At the HSE06 level, KNaTeBr4Cl2 in C2 (remark: without LO-TO splitting) shows a top optical phonon of 253 cm⁻¹.

According to HSE06, MgCdZn2Se2S2 in C2 has an energy of formation of -1.01 eV per atom.

According to PBEsol, PdSi in P4/nmm has a resistivity from phonons at 300 K (in the basal plane) of 14.12 μΩ cm, a resistivity from phonons at 300 K (along c) of 8.680 μΩ cm, an electron-phonon coupling constant λ of 0.277 and an electrons' mean free path at 300 K of 13.65 nm. In the lab, PdSi (Pnma) shows a resistivity of 20 μΩ cm.

At the vdW-DF3-opt1 level, Y4Au3Cd in P4/mmm (on the lattice of Y4Au3Zn) shows a density of states within about 0.2 eV of the Fermi level of 0.699 states/eV per atom.

According to PET-OMat-S (machine-learned potential), Sc2GaAlN4 in P2/m (remark: without LO-TO splitting) has a top optical phonon of 647 cm⁻¹.

According to r²SCAN, Ni3CuSi2 in P6/mmm has a density of 6.457 g/cm³, a mean distance to the nearest neighbour of 2.338 Å, a lattice constant a of 4.891 Å, a lattice constant c of 3.672 Å and a mean distance from the Cu site to its 6 nearest neighbours of 2.445 Å.

At the r²SCAN level, Sr4Ir4AlCdSi2 in I4mm shows an energy of formation of -0.62 eV per atom.

At the r²SCAN level, LiSiNO in R3m (remark: doubtful) shows a hole mass (harmonic mean over directions) of 1.843 m_e.

At the r²SCAN level, SrCaLi2P2 in P-3m1 shows a density of 2.733 g/cm³, a mean distance to the nearest neighbour of 2.699 Å, a lattice constant a of 4.317 Å, a lattice constant c of 7.661 Å and a mean distance from the Li site to its 3 nearest neighbours of 2.497 Å.

According to PBEsol, Ga3AlBP5 in R3m (-1.5% uniaxial strain along [11-20]) (remark: without LO-TO splitting) has a top optical phonon of 703 cm⁻¹.

At the PET-MAD-S 1.6+D3(BJ) (machine-learned potential) level, Be2Zn3CdS4Te2 in P1 shows an elastic Debye temperature of 321.3 K.

At the BEEF-vdW level, TiNiCo5 in P4/mmm shows a volume of 12.6 Å³ per atom.

At the r²SCAN level, HfCu4Al in F-43m shows a volume of 13.6 Å³ per atom.

At the r²SCAN level, Sc3InYN5 in Imm2 (remark: without LO-TO splitting) shows a top optical phonon of 627 cm⁻¹.

At the HSE06 level, Y2CoRh2Ge in C2/m shows a longitudinal speed of sound in a polycrystal of 4.968 km/s, a transverse speed of sound in a polycrystal of 2.453 km/s and an elastic Debye temperature of 319.6 K.

According to r²SCAN+SOC, MoWIrCu in F222 has a volume of 14.3 Å³ per atom.

At the r²SCAN level, RuN2 in Pnnm (+4.5% uniaxial strain along [001]) shows a longest distance from N to its first shell of neighbours of 1.327 Å and a mean transverse strain of -0.822 %.

At the rVV10 level, MgVPO2F8 in Cm shows a volume of 13.7 Å³ per atom.

At the r²SCAN level, Cd3Zn4Te7 in R3m shows a lowest optical phonon at the zone centre (negative if imaginary) of 18.59 cm⁻¹.

According to HSE06, Ba3Sc2O6 in I4/mmm has a calculated band gap of 3.44 eV.

At the optB88-vdW level, Cu2MgGeS2Te2 in Fmm2 (remark: doubtful: it includes the strain energy of another functional's geometry) shows an energy of formation of -0.47 eV per atom.

According to rVV10, CdSbO2F in P21/m has a volume of 16.0 Å³ per atom.

According to HISS, MnPtF6 in R-3 (+3% uniaxial strain along [11-20]) has a largest spin moment on one atom of 4.471 μB.

At the PBEsol+DMFT level, ScIrRhSi2 in I-4m2 shows a largest lasting moment of a d shell in the paramagnet of 0.000 μB, a largest instantaneous moment of a d shell of 1.157 μB and a mass enhancement of the quasiparticles of 1.015.

According to MACE-MPA-0 (machine-learned potential), Mg2NiO3 in Immm (-1% uniaxial strain along [100]) has a highest zone-centre vibration of the computed cell of 519.2 cm⁻¹, an energy relative to the unstrained cell of 0.832 meV/atom and a uniaxial stress, positive in tension of -2.769 GPa.

At the PBEsol level, InGa2BSb4 in Pm (+2% biaxial strain in the (001) plane) (remark: without LO-TO splitting) shows a top optical phonon of 480 cm⁻¹.

At the PET-OMat-S (machine-learned potential) level, Hf2ZnN in P63/mmc (at 4.5 GPa) shows a volume of 15.3 Å³ per atom.

At the PBEsol level, Ba2MgInAl6 in C222 shows an energy of formation of -0.25 eV per atom.

At the HSE06 level, rock-salt ZnSe (+2% biaxial strain in the (001) plane) (remark: without LO-TO splitting) shows a top optical phonon of 92 cm⁻¹. Measurements on unstrained ZnSe (zincblende, F-43m) find a highest zone-centre phonon of 207 cm⁻¹ (Raman scattering).

At the PET-OMat-S (machine-learned potential) level, Au3Pd2In in P-6m2 shows an elastic constant C44 of 37.54 GPa, a Poisson's ratio (Hill average) of 0.413, a longitudinal speed of sound in a polycrystal of 3.245 km/s, a transverse speed of sound in a polycrystal of 1.252 km/s and an elastic Debye temperature of 161.8 K.

At the r²SCAN level, CdHg4Se3Te2 in Imm2 (+1.6% biaxial strain in the (001) plane, other dimensions held) (remark: without LO-TO splitting) shows a top optical phonon of 157 cm⁻¹.

According to r²SCAN+D3(BJ), InGaSSe in Cm (-0.75% biaxial strain in the (001) plane) has a longest distance from Ga to its first shell of neighbours of 2.611 Å and a strain normal to the (001) plane of 1.882 %.